DFT results

tetragonal SrZrNi₄Si₄ (strontium zirconium nickel silicide) (P4mm, tetragonal)
functional: DFT-LDA
DOS near EF (about ±0.2 eV): 0.594 states/eV per atom

SrIn2P2 (P63/mmc), +1.5% uniaxial strain along [0001]
functional: DFT (PBE)
computed E_gap: 0.49 eV

orthorhombic ordered AlAs₀.₅Sb₀.₅ (Pmm2, orthorhombic), using the Ga₂AsSb cell parameters
functional: r2SCAN meta-GGA
average nearest-neighbor distance: 2.535 Å
average distance from the Al site to its 4 nearest neighbors: 2.558 Å

orthorhombic Li₂ZnCoF₇ (lithium zinc cobalt fluoride) (Imma, orthorhombic)
functional: PBE+U
net magnetic moment μ: 0.00 μ_B/atom

monoclinic Cu₂InGaO₄ (copper indium gallium oxide) (C2/m, monoclinic), -1% strain applied along the [001] axis
functional: PET-OMAD-S (machine-learned potential)
volume: 12.2 A^3/atom

hexagonal silicon carbide (P6₃/mmc, hexagonal)
functional: r2SCAN+rVV10
remark: doubtful: it includes the strain energy of another functional's geometry
E_f: 0.48 eV per atom
lab value: SiC (β, cubic, F-43m): formation enthalpy -65.3 kJ/mol (298 K)

monoclinic GeHfSiTe₆ (P2, monoclinic)
functional: DFT (PBE)
E_f: 0.03 eV per atom

ferroelectric orthorhombic zirconia, -2% (001) biaxial strain
functional: CHGNet 0.3.0 (machine-learned potential)
strain energy: 9.383 meV atom⁻¹
mean in-plane stress (negative in compression): -6.753 GPa

orthorhombic ordered ZrSi₀.₅Ge₀.₅ (Pmmm, orthorhombic)
functional: MACE-MPA-0 (machine-learned potential)
min. optical phonon freq. at Γ (imag. as negative): 78.25 1/cm

cubic NaAgO (sodium silver oxide) (F-43m, cubic)
functional: DFT (PBEsol)
volume: 14.5 A^3/atom
lab value: NaAgO (I-4m2): volume 17.37 Å³/atom (diffraction)

Li8TiO6 (R-3)
functional: rSCAN
computed E_gap: 3.71 eV

orthorhombic ordered Sn₀.₅Si₀.₅C (Pmm2, orthorhombic)
functional: r2SCAN meta-GGA
DOS near EF (about ±0.2 eV): 0.319 states/eV per atom

rhombohedral C₅Ge₂NbSi₆ (R3m, rhombohedral)
functional: GFN1-xTB (tight binding)
DOS near EF (about ±0.4 eV): 0.388 states/eV per atom

HgSiN2 (P3m1), -2.4% biaxial strain in the (11-20) plane
functional: DFT (PBE)
volume: 12.4 A^3/atom

cubic Ir₃Pd intermetallic (Pm-3m, cubic), using the Ni₃Pd cell parameters
functional: r2SCAN meta-GGA
Hill-averaged Poisson ratio: 0.329
vL (polycrystal): 7.117 km s⁻¹
isotropic aggregate VS: 3.591 km s⁻¹
θD from the mean sound velocity: 527.4 K

monoclinic ordered Si₀.₅Sn₀.₅ (Pm, monoclinic)
functional: DFT (PBEsol)
average distance from the Sn site to its 4 nearest neighbors: 2.668 Å